ErCl3 in Pnma was studied in r2SCAN, where its ρ_calc equals 4.66 g/cm³ and its decomposition energy ΔEd (compound minus competing phases) equals 56 meV/atom. Measurements on ErCl3 (C2/m) find a density of 3.77 g/cm³. Ag2WBr6 in C2/m was studied in r²SCAN+rVV10, where its V/N equals 27.4 A^3/atom. Within DFT (r²SCAN), elpasolite Cs2KFeF6 (start: r²SCAN) is found to have an Eg (r2SCAN starting point of G0W0) of 2.85 eV. Cs2NaAu in R-3m was studied in PBE, where its V/N equals 62.2 A^3/atom. BaFe2P2 in I4/mmm was studied in r2SCAN, where its shear modulus G equals 46.1 GPa and its E equals 111 GPa. BaSrRu2O6 in P4/mmm was studied in r2SCAN, where its formation energy from the elements equals -2.02 eV per atom. Within r2SCAN, NaCu2O2 in Pnma is found to have a spin polarisation of the current along its most favourable direction of 0.0 %, a maximum altermagnetic splitting ΔE_max of 0.00 eV and an average altermagnetic spin splitting of 0.000 eV. Within PBE, LuIrIn5 in P4/mmm is found to have a V/N of 23.2 A^3/atom. Within PBE, Cs4KGdS4 in I-4 is found to have a V/N of 39.9 A^3/atom. Within PBE, Cs2AgAu in R-3m is found to have a ρ_calc of 4.36 g/cm³, a decomposition energy ΔEd (compound minus competing phases) of 49 meV/atom and a crystal binding energy relative to isolated atoms of 1.86 eV per atom. Within r²SCAN+rVV10, CuIn5Se8 in P-42m is found to have a formation energy from the elements of -0.63 eV per atom. beta-CuSCN in P6_3mc was studied in r²SCAN+D4, where its computed band gap equals 2.11 eV. As measured, it has a band gap of 3.6 eV. Within PBE, BiNiO(AsO4) in P-1 is found to have a formation energy from the elements of -1.12 eV per atom. Na3AgCdOF4 in P4mm was studied in r2SCAN, where its net magnetic moment μ equals 0.00 μB/atom. Within HSE06, Sr3BeO4 in P-43m is found to have a computed smallest direct band-gap energy Eg,dir of 1.98 eV. LiGdW2O8 in I-4 was studied in r²SCAN+U, where its formation energy from the elements equals -2.65 eV per atom.